First-principles data

BaSrZr2O6 (space group Pmn21) / PBE / E$_{mix}$ (ref. SrZrO$_{3}$ and BaZrO$_{3}$, both Pnma) 12.53 meV per atom
HfN (hafnium mononitride) (space group #194), neutral N vacancy defect (VN), biaxial ε$_{∥}$ = +1% on (0001), 36 atoms/cell / PBEsol / mean outward relaxation of the nearest neighbours around the defect 0.029 Å / greatest distance moved by any host atom 0.085 Å
Al3Ga2N5 (space group R-3m), Si substituting for Ga, 25% Si / PBEsol / lattice parameter a 2.880 Å / unit-cell parameter c 36.76 Å / avg. dopant–NN distance (6 neighbors) 1.978 Å / lattice volume change on a per-atom basis 1.301 %
MoNbS$_{3}$ (space group #11) / r2SCAN / mean S–neighbor distance (3 nearest neighbors) 2.465 Å
BiMg$_{2}$Sb$_{3}$O$_{12}$ (space group #35) / r2SCAN / density 6.493 g/cm³ / mean nearest-neighbour (NN) spacing 1.997 Å / lattice parameter a 6.646 Å / b-axis lattice constant 6.674 Å / unit-cell parameter c 9.397 Å / mean Bi–neighbor distance (6 nearest neighbors) 2.096 Å
L12 LaSn3 (space group Pm-3m), (111) surface, 8.3 Å film / PBEsol (remark: doubtful: it includes the strain energy of another functional's geometry) / surface energy per unit area 0.65 J/m2
ordered In$_{1.5}$Al$_{0.5}$O$_{3}$ (space group #146), neutral In vacancy defect (VIn) (site 1 of 3), supercell size: 40 atoms / PBEsol / total magnetic moment per cell 3 μ_B / maximum local spin moment 0.519 μ_B
ordered Hg$_{0.5}$Zn$_{0.5}$S (space group #156), (11-20) surface, d$_{slab}$ = 7.9 Å / PBEsol / surface energy per unit area 0.25 J/m2
CdSb (space group Pbca), (010) surface, 8.3 Å film / PBE (remark: doubtful: it includes the strain energy of another functional's geometry) / surface energy per unit area 0.30 J/m2
Ga$_{5}$AlTe$_{3}$Se$_{3}$, sheet / HSEsol (remark: doubtful) / ionization potential (IP) 5.81 eV
In2Al3Ga5N10 (space group Pm) / WC (remark: doubtful: it includes the strain energy of another functional's geometry) / E$_{mix}$ (ref. InAl$_{4}$N$_{5}$ and InGa$_{4}$N$_{5}$, both R-3m) 15.82 meV per atom
GdScO$_{3}$ (gadolinium scandate) (space group #62), (001) surface, d$_{slab}$ = 8.2 Å / PBEsol / surface energy per unit area 1.40 J/m2
Mg$_{2}$SiSe$_{6}$S (space group #146) / HSE06 / calculated direct gap E$_{g}$,dir 1.720 eV
PtTiSi (space group #62), neutral Ti vacancy defect (VTi), supercell size: 24 atoms / PBE / mean outward relaxation of the nearest neighbours around the defect -0.016 Å / greatest distance moved by any host atom 0.114 Å
NiFeB$_{2}$ (space group #31), (010) surface, d$_{slab}$ = 15.3 Å / SevenNet-0 (machine-learned potential) / surface energy per unit area 1.58 J/m2
ordered Ga$_{0.5}$Al$_{0.5}$P$_{0.75}$As$_{0.25}$ (space group #160), (11-20) surface, d$_{slab}$ = 7.9 Å / PET-OMat-S (machine-learned potential) / surface energy per unit area 0.75 J/m2
TaTiSi$_{2}$ (space group #166), (11-20) surface, d$_{slab}$ = 3.6 Å / PET-OMat-S (machine-learned potential) / surface energy per unit area 1.74 J/m2
Mo$_{4}$Ti$_{4}$C$_{5}$ (space group #8), Mg on the Ti site (MgTi) (site 2 of 3), site fraction 1/8 / r2SCAN / electronic DOS in a window of about ±0.4 eV centered on the Fermi energy 0.500 states/eV per atom
nitratine (NaNO3) (space group R-3c), Zn substituting for Na, 1 in 8 / PBEsol (remark: doubtful: the moment doesn't fit the electron count, so bands are partly filled on this k-mesh) / total magnetic moment per cell 0.763 μ_B / maximum local spin moment 0.052 μ_B
Sn$_{4}$As$_{3}$ (space group #166) / PBEsol / cell volume per atom 24.7 Å^3/atom; vs lab value: volume 24.76 Å³/atom (diffraction)
ordered Co$_{2}$Hf$_{0.5}$Zr$_{0.5}$Si$_{2}$ (space group #123), Al on the Co site (AlCo), 12.5% Al doping / PBE / lattice parameter a 3.728 Å / unit-cell parameter c 9.863 Å / avg. dopant–NN distance (4 neighbors) 2.400 Å / lattice volume change on a per-atom basis 1.990 %
CrNbO$_{4}$ (chromium niobate) (space group #119) / AM05 (remark: doubtful: it includes the strain energy of another functional's geometry) / formation energy from the elements -2.29 eV atom⁻¹
α-lead difluoride (space group #62) / PBEsol / lattice parameter a 6.392 Å / b-axis lattice constant 3.857 Å / unit-cell parameter c 7.644 Å; vs lab value: a = 6.447, b = 3.902, c = 7.651 Å (cotunnite (alpha), powder, 300 K, Pnma setting, x-ray diffraction, on the paper's own axes)
HfTi$_{2}$CN$_{2}$ (space group #156), neutral Hf vacancy defect (VHf), supercell size: 24 atoms / PBE / mean outward relaxation of the nearest neighbours around the defect 0.074 Å / greatest distance moved by any host atom 0.111 Å
ordered Mg$_{0.5}$Zn$_{0.5}$Si$_{0.5}$Ge$_{0.5}$O$_{3}$ (space group #146) / PBE / bulk modulus B 165 GPa
AlGa3N4 (space group P3m1), C substituting for N (site 4 of 4), 1 in 16 / r2SCAN / calculated width of the largest electronic gap close to E$_{F}$ 2.365 eV / calculated ε(lowest unoccupied) − ε(highest occupied) 0.000 eV; vs lab value: Al0.25Ga0.75N (alloy, amorphous): optical gap 4.1 eV (film, from transmission cutoff near 300 nm, UV-visible transmission)
Al6PAs3Sb2 (space group P1), Se substituting for As (site 3 of 3), 1 in 9 / PBE / substitutional energy 0.46 eV
ordered W$_{0.25}$Mo$_{0.75}$Se$_{2}$ (space group #25), Bi on the Mo site (BiMo) (site 2 of 3), site fraction 1/6 / PBE / calculated ε(lowest unoccupied) − ε(highest occupied) 0.000 eV
HfVS$_{4}$ (space group #10) / PBE+D3(BJ) / calculated VBM–CBM gap 0.00 eV
m-zirconium oxide, (001) surface, d$_{slab}$ = 7.8 Å / PBE0@PBE / ionization potential (IP) 8.75 eV
WNb$_{3}$O$_{8}$ (space group #12) / optB88-vdW / electronic DOS in a window of about ±0.4 eV centered on the Fermi energy 0.452 states/eV per atom
NiZrSi$_{2}$ (space group #31), (100) surface, d$_{slab}$ = 3.8 Å / PBEsol (remark: doubtful) / electronic DOS in a window of about ±0.2 eV centered on the Fermi energy 0.426 states/eV per atom